First-principles data

We ran DFT (r2SCAN) on GaBNAs [Pmn2₁] and found that its volume is 12.7 Å³/atom.
We ran DFT-PBE on NaBiO₂ [R3̄m] and found that its volume is 15.6 Å³/atom. In the lab, NaBiO2 (C2/c) shows a volume of 15.60 Å³/atom (diffraction).
When Co [Fm3̄m] is calculated with DFT-PBEsol, the volume is 10.5 Å³/atom. Measurements on it find a volume of 11.17 Å³/atom (diffraction).
We ran DFT-PBE on ordered InP₀.₂₅As₀.₇₅ [Cmm2] (under biaxial strain of +3.6% in the (100) plane) and found that its volume is 30.3 Å³/atom.
When PbHgSeTe [P3m1] is calculated with DFT-PBE, the volume is 39.2 Å³/atom.
We ran DFT (r2SCAN) on Ta₃Zr₂NbN₃ [Cm] (under biaxial strain of +1.5% in the (001) plane) and found that its volume is 14.4 Å³/atom.
When CoNiSi4 [P4/mmm] is calculated with DFT-PBEsol, the volume is 12.6 Å³/atom.
We ran DFT-PBE on CuIn [Pm3̄m] and found that its volume is 17.9 Å³/atom.
We ran PET-MAD-S 1.6+D3(BJ) (machine-learned potential) on In3AlAs4 [Cm] and found that its volume is 26.5 Å³/atom.
We ran PET-OMat-S (machine-learned potential) on Y₂AlSi₂ [Immm] (under biaxial strain of +1.5% in the (001) plane) and found that its volume is 20.9 Å³/atom. In experiments on unstrained Y2AlSi2 (Immm), the volume is 20.17 Å³/atom (diffraction).
We ran DFT-PBE on MoWRu₄Co₂ [P6̄m2] (under biaxial strain of +2% in the (0001) plane) and found that its volume is 14.1 Å³/atom.
We ran DFT-PBE on Mg₂CdZnO₄ [P4/mmm] (under biaxial strain of -1% in the (100) plane) and found that its volume is 10.9 Å³/atom.
We ran DFT-PBE on DyMn₄Ge₈ [I4/mmm] and found that its volume is 15.9 Å³/atom.
When Pb2TiSnO6 [Pmm2] (+0.5% uniaxial strain along [100]) is calculated with MACE-MPA-0 (machine-learned potential), the volume is 13.7 Å³/atom.
When AuPdPtSn [F4̄3m] is calculated with MACE-MPA-0 (machine-learned potential), the volume is 17.6 Å³/atom.
We ran DFT-PBE on Y5Ni2Sb [I4/mcm] and found that its volume is 24.5 Å³/atom.
When AuSn₂ [Fm3̄m] is calculated with DFT (LDA), the volume is 24.2 Å³/atom. In experiments on AuSn2 (Pbca), the volume is 23.72 Å³/atom (diffraction).
When ordered Si₀.₅Ge₀.₂₅Sn₀.₂₅ [P3m1] (uniaxial [112̄0] strain of +0.75%) is calculated with GFN1-xTB (tight binding), the volume is 25.2 Å³/atom.
When ordered Mo₀.₇₅W₀.₂₅S₂ [Imm2] (under biaxial strain of -1% in the (010) plane) is calculated with rev-vdW-DF2, the volume is 17.6 Å³/atom.
We ran DFT-PBEsol on C15 ZrFe₂ and found that its volume is 13.8 Å³/atom. In experiments on it, the volume is 14.83 Å³/atom (diffraction).
When Na₃ZnCl₅ [I4/mcm] is calculated with DFT-PBEsol, the volume is 22.5 Å³/atom.
When HfZrTi₂S₈ [Cmm2] (under biaxial strain of +1% in the (001) plane) is calculated with MACE-MPA-0 (machine-learned potential), the volume is 21.6 Å³/atom.
We ran vdW-DF-cx on Hf₂ZrS₆ [R3̄] (under biaxial strain of -1% in the (0001) plane) and found that its volume is 21.2 Å³/atom.
We ran DFT-PBEsol on WGeSi [Cmcm] (under biaxial strain of +2% in the (010) plane) and found that its volume is 14.6 Å³/atom.